Computed values

MgZnW₂O₈ (P2), neutral native O interstitial, supercell of 24 atoms; HSE06@PBE; computed largest spacing between adjacent energy levels near the Fermi level 4.561 eV; computed highest occupied to lowest unoccupied eigenvalue gap 4.561 eV
InAlO₃ (C2/m); HSE06@PBE; computed largest spacing between adjacent energy levels near the Fermi level 4.262 eV; computed highest occupied to lowest unoccupied eigenvalue gap 4.262 eV
Ag2GeS3 (Cm), neutral Ge vacancy, 36-atom cell; DFT (PBEsol); computed largest spacing between adjacent energy levels near the Fermi level 0.396 eV; computed highest occupied to lowest unoccupied eigenvalue gap 0.000 eV [lab value: undoped Ag2GeS3 (Cmc21): band gap = 1.98 eV (optical absorption edge)]
InAlN₂ (I4̄2d), neutral native In interstitial, supercell of 32 atoms; DFT (PBE); computed largest spacing between adjacent energy levels near the Fermi level 1.171 eV; computed highest occupied to lowest unoccupied eigenvalue gap 0.000 eV [lab value: Al0.5In0.5N (alloy, wurtzite, P63mc): optical gap = 2.56 eV (film, sputtered on sapphire, degenerate n-type 10^20-10^21 cm-3, Burstein-Moss shifted)]
In2SeS (Pm); DFT-LDA; computed largest spacing between adjacent energy levels near the Fermi level 0.381 eV; computed highest occupied to lowest unoccupied eigenvalue gap 0.381 eV
SrCdF₄ (R3̄m), Ag replacing Sr, 1 out of 4; WC (remark: doubtful); computed largest spacing between adjacent energy levels near the Fermi level 2.724 eV; computed highest occupied to lowest unoccupied eigenvalue gap 0.560 eV
BiSbSe₂Te, P replacing Te in a sheet, 1 out of 7; DFT-LDA; computed largest spacing between adjacent energy levels near the Fermi level 0.699 eV; computed highest occupied to lowest unoccupied eigenvalue gap 0.000 eV
SnGeO₄ (Cmmm), Bi replacing Ge, 1 out of 4; DFT-LDA; computed largest spacing between adjacent energy levels near the Fermi level 0.513 eV; computed highest occupied to lowest unoccupied eigenvalue gap 0.000 eV
Ru₄GeSi₃ (R3); rev-vdW-DF2; computed largest spacing between adjacent energy levels near the Fermi level 0.203 eV; computed highest occupied to lowest unoccupied eigenvalue gap 0.203 eV
Cu2InAlO4 (P-3m1), neutral Al-on-In antisite, 32-atom cell; PBEsol0; computed largest spacing between adjacent energy levels near the Fermi level 2.990 eV; computed highest occupied to lowest unoccupied eigenvalue gap 2.990 eV
NaHS (P21/m), neutral H interstitial, 36-atom cell; HSE06 hybrid DFT; computed largest spacing between adjacent energy levels near the Fermi level 1.917 eV; computed highest occupied to lowest unoccupied eigenvalue gap 1.483 eV; net μ_spin per cell 1 μ_B; highest spin moment of any atom 0.312 μ_B
TaNbP2O10 (P4mm); r2SCAN meta-GGA; computed largest spacing between adjacent energy levels near the Fermi level 3.707 eV; computed highest occupied to lowest unoccupied eigenvalue gap 3.707 eV
MgZnO₂ (P3m1); HSE06@PBE; computed largest spacing between adjacent energy levels near the Fermi level 3.468 eV; computed highest occupied to lowest unoccupied eigenvalue gap 3.468 eV [lab value: MgZnO2 (alloy, P63mc): band gap = 4.5 eV (film)]
Zn5S2Se2Te (I-4m2), Al substituting for Zn (next to 4 S), 10% Al; WC; computed largest spacing between adjacent energy levels near the Fermi level 1.202 eV; computed highest occupied to lowest unoccupied eigenvalue gap 0.000 eV
GaAlPSb (P3m1), neutral antisite P on the Ga sublattice, supercell of 36 atoms; PBEsol0; computed largest spacing between adjacent energy levels near the Fermi level 1.178 eV; computed highest occupied to lowest unoccupied eigenvalue gap 1.178 eV
In₃PAs₂ (P3m1); HSE06 hybrid DFT; computed largest spacing between adjacent energy levels near the Fermi level 0.755 eV; computed highest occupied to lowest unoccupied eigenvalue gap 0.755 eV [lab value: In3PAs2 (alloy, F-43m): band gap = 0.7 eV (0 K, transmission edge and photoluminescence)]
HgMg₄ZnS₄Se₂ (Cm), Bi replacing S (site 1 of 4), 1 out of 8; r2SCAN meta-GGA; computed largest spacing between adjacent energy levels near the Fermi level 0.518 eV; computed highest occupied to lowest unoccupied eigenvalue gap 0.386 eV
La₃CuGeSe₇ (P6₃), neutral native Cu interstitial, supercell of 24 atoms; DFT (PBEsol); computed largest spacing between adjacent energy levels near the Fermi level 0.646 eV; computed highest occupied to lowest unoccupied eigenvalue gap 0.000 eV [lab value: undoped La3CuGeSe7 (hexagonal, P63): band gap = 2.0 eV (approximate value)]
YInAlN₃ (P3m1), neutral Al vacancy, supercell of 24 atoms; DFT-LDA (remark: doubtful: the moment doesn't fit the electron count, so bands are partly filled on this k-mesh); computed largest spacing between adjacent energy levels near the Fermi level 1.302 eV; computed highest occupied to lowest unoccupied eigenvalue gap 0.000 eV
HfSiO₄ (Cmmm), Zr replacing Hf, 1 out of 4; PBE0@PBE; computed largest spacing between adjacent energy levels near the Fermi level 4.376 eV; computed highest occupied to lowest unoccupied eigenvalue gap 4.376 eV [lab value: undoped HfSiO4 (amorphous): band gap = 6.0 eV]
GeSi2N4 (Imma), neutral Ge vacancy, 28-atom cell; PBEsol0 (remark: doubtful); computed largest spacing between adjacent energy levels near the Fermi level 0.449 eV; net μ_spin per cell 4 μ_B
Sc2Au2SnGe (P-4m2); AM05; computed largest spacing between adjacent energy levels near the Fermi level 0.204 eV; computed highest occupied to lowest unoccupied eigenvalue gap 0.204 eV
MoWS₃Se (P3m1), neutral antisite W on the Mo sublattice (next to 6 S), supercell of 36 atoms; r²SCAN+rVV10; computed largest spacing between adjacent energy levels near the Fermi level 0.818 eV; computed highest occupied to lowest unoccupied eigenvalue gap 0.818 eV
Ba2TiSnO6 (Amm2); HSE06 hybrid DFT; computed largest spacing between adjacent energy levels near the Fermi level 3.702 eV; computed highest occupied to lowest unoccupied eigenvalue gap 3.702 eV
Cd₃ZnSeTe₃ (R3m); HSE06 hybrid DFT; computed largest spacing between adjacent energy levels near the Fermi level 1.230 eV; computed highest occupied to lowest unoccupied eigenvalue gap 1.230 eV
cuprite-type Ag₂O; r2SCAN meta-GGA; computed largest spacing between adjacent energy levels near the Fermi level 0.239 eV; computed highest occupied to lowest unoccupied eigenvalue gap 0.239 eV [lab value: band gap = 1.2 eV (300 K)]
HfTi₂GeO₈ (P2/m); B3LYP; computed largest spacing between adjacent energy levels near the Fermi level 3.502 eV; computed highest occupied to lowest unoccupied eigenvalue gap 3.502 eV
CuSnF6 (P-1); HSE06 hybrid DFT (remark: doubtful); computed largest spacing between adjacent energy levels near the Fermi level 4.360 eV
La2Si2O7 (P21/m); HSE06@PBE; computed largest spacing between adjacent energy levels near the Fermi level 7.652 eV; computed highest occupied to lowest unoccupied eigenvalue gap 7.652 eV
Cd₃Zn₃S₅Se (P3m1), neutral S vacancy (site 3 of 5), supercell of 36 atoms; HSE06@PBE; computed largest spacing between adjacent energy levels near the Fermi level 1.924 eV; computed highest occupied to lowest unoccupied eigenvalue gap 1.924 eV
Ba₂SrZr₂SnO₉ (Cmmm), N replacing O (site 2 of 4), 1 out of 18; DFT (PBE); computed largest spacing between adjacent energy levels near the Fermi level 2.688 eV; computed highest occupied to lowest unoccupied eigenvalue gap 0.494 eV
MgZn2Te3 (Imm2); WC; computed largest spacing between adjacent energy levels near the Fermi level 1.677 eV; computed highest occupied to lowest unoccupied eigenvalue gap 1.677 eV